Simulation summary

HSE12s predicts that CaLa3 (P-6m2) (on the lattice of CaY3) (remark: doubtful) has an average vF of 2.299 10⁵ m/s.
MACE-MPA-0 (machine-learned potential) gives MgCd2SeTe2 (P3m1, No. 156) a frequency of the highest optical mode at Γ in the computed cell of 236.6 1/cm.
GGA-PBEsol predicts that Hf3PbC (Cmcm, No. 63) has a formation energy per atom of -0.56 eV atom⁻¹.
HSE gives TaAu5 (C2/m) a D(E) averaged from about 0.2 eV below to about 0.2 eV above EF of 0.328 states/eV per atom.
HSE gives La2NiZn (R3m) (remark: doubtful: it relaxed to a cell whose proportions differ from the given one's by over 8%) a D(E) averaged from about 0.2 eV below to about 0.2 eV above EF of 1.013 states/eV per atom and an average vF of 2.704 10⁵ m/s.
vdW-DF2 predicts that KYS2 (P-3m1, No. 164) has an average volume per atom of 27.7 Å³/atom. Measurements on KYS2 (R-3m) find a volume of 25.54 Å³/atom (293 K, diffraction).
optPBE-vdW gives ScZrN2 (P4/mmm, No. 123) (uniaxial [110] strain of -1.5%, laterally clamped) a wavenumber of the lowest-lying optical phonon at the Brillouin zone centre (negative if imaginary) of 235.2 1/cm.
r²SCAN gives Ba2Zn (I4/mcm, No. 140) a calculated bandgap of 0.00 eV.
GGA-PBEsol gives Rb2CdO2 (I4/mmm, No. 139) (remark: without LO-TO splitting) a highest-frequency Γ mode without LO–TO splitting of 630 1/cm.
HSE gives SnPbSi2O8 (C2/m, No. 12) a calculated direct band gap of 2.759 eV.
HSE gives BiSbSiO5 (Cm, No. 8) (remark: doubtful: it includes the strain energy of another functional's geometry) a Bi2SiO5–Sb2SiO5 mixing energy (Cmc21 endmembers as reference) of 2.800 meV atom⁻¹.
HSE predicts that CsMg4PAs2 (P4/mmm) (remark: doubtful) has a me* of 0.36 mₑ.
r²SCAN predicts that Tl2BaSn2Te4 (C2/m, No. 12) ([010] axis strained uniaxially by +3%) has a strain energy Es of 3.842 meV atom⁻¹ and a uniaxial stress (tension positive) of 1.081 GPa.
r²SCAN predicts that ordered ScSi0.5Ge0.5 (Amm2, No. 38) has a wavenumber of the lowest-lying optical phonon at the Brillouin zone centre (negative if imaginary) of 152.9 1/cm.
r2SCAN+SOC predicts that WNbC2 (Pmm2, No. 25) has a formation energy per atom of -0.20 eV atom⁻¹.
HSE predicts that Ta2ZrV2N5 (P3m1, No. 156) (constrained to the Ta2NbV2N5 lattice) has a D(E) averaged from about 0.2 eV below to about 0.2 eV above EF of 0.158 states/eV per atom.
HSE predicts that La2Rh4NiPtB2 (I4/mmm, No. 139) has an isotropic aggregate VP of 4.977 km/s, a polycrystalline transverse sound velocity of 2.456 km/s and a Debye characteristic temperature from elastic data of 331.6 K.
GGA-PBEsol gives ordered Sn0.5Ge0.5 (Pmma, No. 51) (at a pressure of 4 GPa) a D(E) averaged from about 0.2 eV below to about 0.2 eV above EF of 0.075 states/eV per atom.
r²SCAN gives LaMgPd2Zn (I-4m2) a phonon contribution to the basal-plane electrical resistivity at 300 K of 16.37 μΩ cm, a ρc (phonon-limited, 300 K) of 20.26 μΩ cm, an electron-phonon coupling strength λ of 0.362 and an electron MFP at 300 K of 8.472 nm.
r2SCAN+rVV10 gives La2NiGa (P4/mmm, No. 123) a D(E) averaged from about 0.2 eV below to about 0.2 eV above EF of 0.727 states/eV per atom and an average vF of 3.908 10⁵ m/s.
r²SCAN predicts that Cs2AgBiBr6 double perovskite has an average volume per atom of 36.5 Å³/atom.
GGA-PBEsol predicts that MoS3 (Imma) has a wavenumber of the lowest-lying optical phonon at the Brillouin zone centre (negative if imaginary) of -139.8 1/cm.
BEEF-vdW predicts that Y3Si2 (P4/mbm) (on the lattice of Sc3Si2) has a D(E) averaged from about 0.2 eV below to about 0.2 eV above EF of 0.799 states/eV per atom.
PET-MAD-S 1.6 (machine-learned potential) predicts that WAl5 (R32) (+2.4% uniaxial strain along [1-100]) has a strain energy Es of 4.232 meV atom⁻¹ and a uniaxial stress (tension positive) of 3.595 GPa.